Simulation summary

At the r2SCAN+D3(BJ) level, triclinic C₂₀H₂₈S₄ (P-1) (remark: doubtful: the cell isn't fully relaxed) shows a computed band gap of 1.45 eV.
At the hybrid DFT (HSE06) level, KPbCoH6 (Cm) shows a computed band gap of 2.67 eV.
According to MS-B86bl, ScTaCoSi2 (C2/m) (+2% biaxial strain in the (010) plane) has a computed band gap of 0.00 eV.
According to DFT (LDA), Li2CN2 (I4/mmm) (-0.5% biaxial strain in the (001) plane) has a computed band gap of 3.45 eV.
According to DFT-PBEsol, monoclinic AlIn₄PAs₄ (Cm) (biaxial ε∥ = +1%, (001) plane) (remark: doubtful: the gap is so narrow that the bands may be crossed or inverted) has a computed band gap of 0.11 eV.
According to MN15-L, orthorhombic PtB (platinum monoboride) (Cmcm) has a computed band gap of 0.00 eV.
At the hybrid DFT (HSE06) level, rhombohedral Al₆GaP₄As₃ (R3m) shows a computed band gap of 2.06 eV.
At the SCAN level, hexagonal TiHf₃C₂S₂ (P-6m2) shows a computed band gap of 0.00 eV.
According to HISS, UNi2In (Fm-3m) (+1.2% biaxial strain in the (001) plane) has a computed band gap of 0.00 eV. When unstrained UNi2In (MnCu2Al type, Fm-3m) is measured, the band gap is 0 eV (a metal, no gap).
At the hybrid DFT (HSE06) level, CaF2 (P63/mmc) (at 12 GPa) shows a computed band gap of 8.83 eV. As measured, CaF2 (Fm-3m) at ambient pressure has an optical gap of 11.11 eV (single crystal, synchrotron normal-incidence reflectance).
According to hybrid DFT (HSE06), monoclinic TbHO₂ has a computed band gap of 4.53 eV.
At the DFT (LDA) level, a two-dimensional crystal of GeBiGaTe₄ shows a computed band gap of 0.00 eV.